Calculated properties

## full-Heusler LiIrGa2
LDA results
volume per atom: 13.3 Å3/atom
experiment: volume = 13.53 Å³/atom (diffraction)

## Sc4Te2Se in R-3m, (0001) biaxial strain, ε = -1%
PBEsol results
volume per atom: 23.3 Å3/atom